DFT results

Compound	Symmetry	System	Theory	Remark	Result	measured
TlV2	I4/mmm, No. 139	-	DFT (PBEsol)	-	minimum optical phonon frequency ω_min at the Γ point (imaginary modes negative) 135.6 cm^-1	-
HfPt7	Fm-3m, No. 225	-	HSE06 hybrid DFT	-	electronic DOS in a window of about ±0.2 eV centered on the Fermi energy 0.795 states/eV per atom; shear modulus (VRH average) 74.30 GPa; VRH Young's modulus 203.3 GPa; c11 323.8 GPa; c12 222.9 GPa; c44 96.35 GPa	-
AgGa2Nb	P4/mmm, No. 123	-	SCAN	-	electronic DOS in a window of about ±0.2 eV centered on the Fermi energy 0.250 states/eV per atom	-
Ag2TiCrS4	P2/m	on the lattice of Na2TiCrS4	optB86b-vdW	-	electronic DOS in a window of about ±0.2 eV centered on the Fermi energy 0.531 states/eV per atom; spin polarization ratio near the Fermi energy 88.71 %; largest local magnetic moment (spin contribution) 3.165 μB	-
AgSbSn	I4mm	-	DFT (PBEsol)	-	minimum optical phonon frequency ω_min at the Γ point (imaginary modes negative) 19.21 cm^-1	-
tetragonal silicon disulfide	-	[110], [001] shear strain component = +2.25%	optB86b-vdW	-	E_strained − E_unstrained 1.342 meV/atom; σ_shear 0.883 GPa	-
ordered Mg0.75Cd0.25Te	P-43m, No. 215	-	r2SCAN-L	-	mixing enthalpy with respect to F-43m CdTe and F-43m MgTe 0.806 meV/atom	-
BaAuSi3	I4mm	-	SevenNet-0 (machine-learned potential)	-	V/N 21.1 Å³/atom	-
PtCu2Al	P4/mmm	-	HSE06 hybrid DFT	-	electronic DOS in a window of about ±0.2 eV centered on the Fermi energy 0.287 states/eV per atom; Fermi-surface average of v_F 9.168 10⁵ m/s	-
ordered Ga0.25Al0.75P0.5Sb0.5	P-4m2, No. 115	-1% strain applied along the [001] axis	PET-OMat-S (machine-learned potential)	-	V/N 25.0 Å³/atom	-
Ba3O2P2Se6	P-3m1, No. 164	(0001) in-plane biaxial strain of -1.5%	DD-RSH-CAM+SOC	-	calculated band gap 2.51 eV	-
Al3CuTi2	P2/m, No. 10	-	SOGGA	-	electronic DOS in a window of about ±0.4 eV centered on the Fermi energy 0.526 states/eV per atom	-
CdAs2 (cadmium diarsenide)	I4_122, No. 98	+1.6% strain applied along the [001] axis	HSE06 hybrid DFT	-	V/N 25.6 Å³/atom	-
C4Ta2TiW	Cmmm, No. 65	-	MACE-MPA-0 (machine-learned potential)	-	shear modulus (VRH average) 198.1 GPa; VRH Young's modulus 499.8 GPa; isotropic Poisson ratio (VRH) 0.262; v_L (polycrystal) 7.026 km/s; isotropic aggregate V_S 3.992 km/s; θ_D from the mean sound velocity 599.3 K	-
Mg3BN3	P63/mmc	-	r2SCAN meta-GGA	-	structural energy difference relative to the P4/mmm form -49.24 meV/atom	-
As2Cr3O2Sr2	I-4m2, No. 119	-	DFT (PBEsol)	without LO-TO splitting	ω_max(Γ) 501 cm^-1	-
CuSeO3 (copper selenite)	P-1, No. 2	under 6 GPa pressure	HSE06+D3(BJ)	not the ground state	net magnetization 0.20 μ_B/atom	CuSeO3 (Pnma) at ambient pressure: saturation moment per atom = 0.14 μB (powder, magnetometry)
BCl3	P63/m	at 4 GPa	rVV10	without LO-TO splitting	ω_max(Γ) 900 cm^-1	-
LaNiIn3	I-4m2	-	SevenNet-l3i5 (machine-learned potential)	without LO-TO splitting	ω_max(Γ) 183 cm^-1	-
MgZnSeTe	Cc	-	PBEsol+D3(BJ)	doubtful: it includes the strain energy of another functional's geometry	mixing enthalpy with respect to I-42d Zn2SeTe and I-42d Mg2SeTe 9.804 meV/atom	-
half-Heusler ScPtSb	F-43m	-	PET-OMat-S (machine-learned potential)	-	V/N 21.7 Å³/atom	-
SrBiSbSnO6	R3	-	HSE06 hybrid DFT	doubtful: it includes the strain energy of another functional's geometry	mixing enthalpy with respect to R3 SrBi2SnO6 and R3 SrSb2SnO6 45.22 meV/atom	-
AgHS	Aem2, No. 39	(100) in-plane biaxial strain of +0.75%	r2SCAN+D3(BJ)	-	V/N 18.1 Å³/atom	-
Au3In	Pm-3m, No. 221	-	WC	-	electronic DOS in a window of about ±0.2 eV centered on the Fermi energy 0.314 states/eV per atom; Fermi-surface average of v_F 11.91 10⁵ m/s	-
PSSc2	P4/mmm, No. 123	-	PET-OMAD-S (machine-learned potential)	-	isotropic aggregate V_S 4.210 km/s; θ_D from the mean sound velocity 535.1 K	-
BiO2SY	P3m1, No. 156	-	DFT (PBEsol)	-	minimum optical phonon frequency ω_min at the Γ point (imaginary modes negative) 95.48 cm^-1; one-third of the trace of the high-frequency dielectric tensor 7.422; long-wavelength refractive index n_∞ averaged over polarisation directions 2.724; signed birefringence (n_ε − n_ω) 0.000	-
As2La3Se	Immm, No. 71	-	HSE06 hybrid DFT	-	θ_D from the mean sound velocity 287.8 K	-
RbMgCl3	Pm-3m	+0.5% biaxial strain in the (110) plane	r2SCAN+D4	-	V/N 25.0 Å³/atom	unstrained RbMgCl3 (P63/mmc): volume = 25.54 Å³/atom (diffraction)
GeO4Sc2	R-3m, No. 166	-	DFT-LDA	-	electronic DOS in a window of about ±0.2 eV centered on the Fermi energy 0.334 states/eV per atom	-
Na6Ga2As3P	Cm	-	DFT (PBEsol)	-	incompressibility 21 GPa	-
Ge3Si7	R3m	+0.75% biaxial strain in the (0001) plane	HSE06 hybrid DFT	-	calculated band gap 1.03 eV	Si0.70Ge0.30 (alloy, amorphous): optical gap = 1.5 eV (film, hydrogenated (a-Si1-xGex:H))
ordered Zn0.25Cd0.75Te	R3m, No. 160	-	DFT (PBEsol)	without LO-TO splitting	ω_max(Γ) 182 cm^-1	-